W substituting for Mo in wulfenite (PbMoO4) [I41/a] (1 in 4) was studied in DFT (r2SCAN), where its lattice parameter a equals 5.462 Å, its c-axis lattice parameter equals 12.06 Å, its average distance from the impurity site to the 4 nearest atoms equals 1.787 Å and its relative change in volume per atom equals 0.191 %.

TiSnSe4 [P2/m, No. 10] was studied in DFT-PBE, where its electronic DOS in a window of about ±0.2 eV centered on the Fermi energy equals 0.290 states/eV per atom.

TeSe [P2, No. 3] was studied in hybrid DFT (HSE06) (remark: doubtful: it includes the strain energy of another functional's geometry), where its ΔE_mix vs. P3121 Te and P3121 Se equals 18.93 meV/atom.

Within DFT-PBE, a neutral hafnium-on-zirconium antisite defect (HfZr) in HfZrC2 [R-3m, No. 166] (28-atom cell) is found to have an average displacement of first-nearest-neighbor atoms away from the defect site of -0.013 Å and a largest host-atom relaxation distance of 0.013 Å.

WSSe [P-3m1] was studied in DFT (LDA), where its CBM effective mass equals 0.49 m_e.

Bismuth replacing selenium (BiSe) in SnSSe [P3m1, No. 156] (under -1.2% of biaxial strain in the (0001) plane, 1 in 9) was studied in DFT (LDA) (remark: doubtful), where its cell spin magnetic moment equals 0.001 μB and its maximum local spin moment equals 0.000 μB.

A neutral boron monovacancy (VB) (site 2 of 2) in TiNbB2 [Amm2, No. 38] (28-atom cell, from the pure elements) was studied in rev-vdW-DF2 (remark: doubtful: it includes the strain energy of another functional's geometry), where its ΔE_f equals 3.30 eV.

Within DFT-PBEsol, Sc3In3Y2N8 [Pm] (remark: doubtful) is found to have a reciprocal of the direction-averaged inverse hole effective mass of 0.526 m_e.

Within hybrid DFT (HSE06), the Sr3P4 (010) surface [Fdd2, No. 43] (8.6 Å film) is found to have an electron affinity of 1.82 eV.

the CsCl-type TaW (110) surface (11.5 Å film) was studied in DFT (r2SCAN) (remark: doubtful: it includes the strain energy of another functional's geometry), where its surface energy per unit area equals 3.06 J/m^2.

Within AM05, an ultrathin sheet of Hf4Se3STe4 (remark: doubtful: it includes the strain energy of another functional's geometry) is found to have a ΔE_mix vs. isostructural 2D HfSeTe and 2D HfSTe of -1.044 meV/atom.

Within DFT-PBE, a neutral aluminum monovacancy (VAl) (site 3 of 3) in GaAl3O6 [R3, No. 146] (40-atom cell, from the pure elements) is found to have a ΔE_f of 11.61 eV.

Phosphorus replacing germanium (PGe) (site 8 of 9) in SnGe9 [Cm, No. 8] (1 in 27) was studied in DFT-PBEsol, where its electronic DOS in a window of about ±0.4 eV centered on the Fermi energy equals 0.152 states/eV per atom.

The (010) surface of Mg2Be4P3N [Cm] (7.0 Å film) was studied in DFT-PBEsol, where its surface energy per unit area equals 0.65 J/m^2.

the LiMgPdHg (110) surface [F-43m, No. 216] (4.6 Å film) was studied in DFT-PBEsol, where its E_vac − E_F equals 3.78 eV.

As measured, KInTe2 (I4/mcm) has a volume of 33.53 Å³/atom (diffraction). Within PET-OMat-S+D3(BJ) (machine-learned potential), KInTe2 [I4/mcm] is found to have a V/N of 33.5 Å3/atom.

An ultrathin sheet of InGaSe2 [R3m, No. 160] (2 layers) was studied in HSE06@PBE (remark: doubtful), where its electron affinity equals 4.44 eV.

Bi2Sb2SeSTe4 [Cm] was studied in PBE0@PBE, where its theoretical min. direct gap equals 1.042 eV.

Scandium replacing lanthanum (ScLa) (site 2 of 2) in cubic lanthanum(III) oxide [Ia-3, No. 206] (1 in 16) was studied in DFT-PBE, where its substitution energy equals 0.54 eV.

the CdZn4Se5 (11-20) surface [R3m, No. 160] (6.2 Å film) was studied in rev-vdW-DF2, where its valence band maximum below the vacuum level equals 5.84 eV.

Within PBEsol+U, indium replacing nickel (InNi) in NiZrF6 [Fm-3m, No. 225] (1 in 4) (remark: doubtful: the moment doesn't fit the electron count, so bands are partly filled on this k-mesh) is found to have a cell spin magnetic moment of 5.519 μB and a maximum local spin moment of 1.703 μB.

Within PW91, the α-quartz beryllium fluoride (0001) surface (10.4 Å film) (remark: doubtful: it includes the strain energy of another functional's geometry) is found to have a surface energy per unit area of 0.83 J/m^2.

As measured, LiI (Fm-3m) has an electron affinity of 1.4 eV. Within DFT-PBEsol, the cubic lithium iodide (110) surface (4.3 Å film) is found to have an electron affinity of 2.13 eV.

An ultrathin sheet of boron nitride was studied in hybrid DFT (HSE06), where its valence band maximum below the vacuum level equals 6.59 eV.

Hf2Pd [I4/mmm, No. 139] was studied in DFT-PBEsol, where its electronic DOS in a window of about ±0.2 eV centered on the Fermi energy equals 0.594 states/eV per atom and its Fermi velocity averaged over the Fermi surface equals 4.840 10⁵ m/s.

An ultrathin sheet of BiSbSeTe2 [C2/m, No. 12] (2 layers) was studied in r²SCAN+D3(BJ)-ATM, where its valence band maximum below the vacuum level equals 5.03 eV.

Within DFT-PBE, the Ti2SiGe (010) surface [C2/m, No. 12] (7.3 Å film) is found to have an electronic DOS in a window of about ±0.2 eV centered on the Fermi energy of 0.747 states/eV per atom.

Within DFT-PBE, the SrAlGeH (11-20) surface [P3m1, No. 156] (6.4 Å film) is found to have an E_vac − E_F of 4.01 eV.

As measured, Al2O3 (phase not stated) has an electron affinity of 1 eV. Within DFT-PBEsol, the α-aluminium oxide (0001) surface [R-3c, No. 167] (10.8 Å film) is found to have an electron affinity of 1.75 eV.

The (110) surface of CsCl-type RuSi [Pm-3m] (10.3 Å film) was studied in DFT-PBEsol, where its surface energy per unit area equals 1.94 J/m^2.

HfZrTi6N8 [Amm2, No. 38] was studied in DFT (r2SCAN), where its E_f equals -1.95 eV per atom.

the Li4SSe (11-20) surface [R-3m, No. 166] (10.4 Å film) was studied in PBE+D4, where its theoretical energy band gap equals 3.16 eV.